{"formula": "HgMoO₄ (mercuric molybdate)", "sg": "C2/c, no. 15", "xc": "PET-OMat-S (machine-learned potential)", "volume [Å³/atom]": 15, "expt.": "volume = 13.58 Å³/atom (diffraction)"}